Within DFT-HSE06, a (110)-oriented Au4HfV surface in P4/mmm, #123 (9.8 Å thick film) is found to have a N(E) within ~0.2 eV of EF of 0.374 states/eV per atom, a spin polarization P close to the Fermi level of -5.56 % and a largest single-site spin moment (m_max) of 2.468 Bohr magnetons.

Within DFT-r2SCAN, In4NP2As in Cm is found to have an a-axis lattice constant of 13.46 angstrom, a unit-cell edge length b of 4.047 angstrom, a cell parameter along the c axis of 7.015 angstrom, a mass per unit volume of 5.394 g cm⁻³, a ⟨dNN⟩ of 2.376 angstrom and a lattice parameter β (conventional cell) of 100.5 deg.

a (001)-oriented PtSn2 surface in P21/c, #14 (12.0 Å thick film) was studied in DFT-HSE06, where its calculated bandgap energy equals 0.00 eV.

A zinc-for-aluminum substitution (Zn_{Al}) in ordered In0.25Ga0.5Al0.25P in I-4, #82 (site fraction 1/5) was studied in optPBE-vdW (remark: doubtful: it includes the strain energy of another functional's geometry), where its substitutional energy equals 1.54 eV.

The (111) surface of PdZn3 in Pm-3m (8.8 Å film) was studied in DFT-HSE06, where its N(E) within ~0.2 eV of EF equals 0.377 states/eV per atom.

Within PET-OMAD-S (machine-learned potential), BaMgAl2 in C2/m is found to have an average volume per atom of 28.6 Å3/atom.

Cl2O5Sb4 in P21/c, #14 was studied in DFT-HSE06, where its a-axis lattice constant equals 6.325 angstrom, its unit-cell edge length b equals 5.176 angstrom and its cell parameter along the c axis equals 13.91 angstrom. As measured, Cl2O5Sb4 (P21/c) has a = 6.244, b = 5.114, c = 13.55 Å (single crystal, 293 K, single-crystal X-ray diffraction, on the paper's own axes).

The (100) surface of Ni7Zn3 in C2/m (12.4 Å film) was studied in DFT-r2SCAN (remark: doubtful), where its surface energy equals 1.97 J/m2.

Within DFT-PBEsol, a (11-20)-oriented Ag2Al5Ni surface in R3m, #160 (4.3 Å thick film) is found to have a spin polarization P close to the Fermi level of -11.30 % and a largest single-site spin moment (m_max) of 0.377 Bohr magnetons.

Within DFT-PBEsol, Fe7Ga3 in C2/m, #12 is found to have an E_form of -0.13 eV atom⁻¹.

Within HSE06+D3, As2OS2 in C2/m, #12 is found to have a calculated bandgap energy of 2.21 eV.

The (001) surface of Ti6CN2 in P42/mnm (9.1 Å film) was studied in r2SCAN+D3(BJ)-ATM, where its work function equals 3.03 eV.

a (110)-oriented F6Fr3Ir surface in Fm-3m, #225 (13.6 Å thick film) was studied in HSE12s (remark: doubtful: the cells may differ in a second way, such as a distortion that only some of them made, so their differences needn't come from the stated change), where its calculated bandgap energy equals 3.40 eV.

Zr2MoB6 in P6/mmm was studied in DFT (LDA), where its calculated bandgap energy equals 0.00 eV.

Within DFT (LDA), a (010)-oriented ordered Ga0.4Al0.6P0.2As0.8 surface in Imm2, #44 (8.0 Å thick film) is found to have a calculated bandgap energy of 1.10 eV.

a (010)-oriented ordered Mg0.2Zn0.8O surface in Immm, #71 (4.3 Å thick film) was studied in DFT-PBEsol, where its conduction band minimum below the vacuum level equals 3.92 eV. When Mg0.2Zn0.8O (P63mc) is measured, the electron affinity is 3.7 eV (film, UPS and UV-vis Tauc gap).